DFT-r2SCAN run on VCoSi(210) (space group Pnma, orthorhombic) finished: surface formation energy = 2.5 J/m^2
DFT-r2SCAN run on ScTaGe (space group P4/nmm, tetragonal), NM calculation finished: crystallographic density Dx = 8.74 g/cm^3, cohesive energy per atom = 5.95 eV per atom, electronic density of states at the Fermi level N(EF) = 1.059 per eV per atom
r²SCAN+rVV10 run on Y7Cu3Te12 (space group P1, triclinic), neutral Te monovacancy (VTe), Te-rich limit finished: formation energy E_f = 3.2 eV
r²SCAN+rVV10 run on Na3AlAs2 (space group Ibam, orthorhombic) finished: crystallographic density Dx = 2.88 g/cm^3, energy above the lowest-energy combination of other phases = -40 meV atom⁻¹, cohesive energy per atom = 2.86 eV per atom [measured: density = 2.8 g/cm³ (orthorhombic, calculated from lattice parameters, X-ray)]
DFT-r2SCAN run on HfPd5Si (space group P4/mmm) finished: incompressibility = 189 GPa
DFT-PBEsol run on Ta5Si3N (space group P63/mcm), (10-10) surface finished: vacuum work function = 4.8 eV
DFT-r2SCAN run on Li5TaO5 (space group C2/m, monoclinic) finished: crystallographic density Dx = 4.60 g/cm^3, energy above the lowest-energy combination of other phases = 4 meV atom⁻¹, cohesive energy per atom = 5.24 eV per atom
DFT-r2SCAN run on Be7Cd8SnSi16As32(101) (space group I-4, tetragonal) finished: surface formation energy = 0.6 J/m^2
r²SCAN+rVV10 run on YPd4Al8 (space group I4/mmm) finished: mean atomic volume = 16 Å3/atom
DFT-r2SCAN run on C15 ScIr2 (space group Fd-3m) finished: mean atomic volume = 17 Å3/atom [measured: volume = 16.53 Å³/atom (diffraction)]
r²SCAN+rVV10 run on BiNb3Te3 (space group P63/m) finished: magnetic moment = 0.0 μB/atom
DFT-HSE06 run on Cu2ZnSnSeS3 (space group P1) finished: formation energy from the elements = -0.6 eV per atom
DFT-r2SCAN run on LaPd2Al3(20-21) (space group P6/mmm, hexagonal) finished: vacuum work function = 3.7 eV
DFT-r2SCAN run on Ga10Ge2O19 (space group P1, triclinic) finished: depth of the in-gap state of the self-trapped hole = 2.15 eV, self-trapping energy EST of a hole = 0.925 eV
DFT-r2SCAN run on La2Au5Ge3(102) (space group P4mm, tetragonal) finished: surface formation energy = 0.8 J/m^2
revTPSS run on BaMg8Al4 (space group I4/mmm, tetragonal) finished: formation energy from the elements = -0.1 eV per atom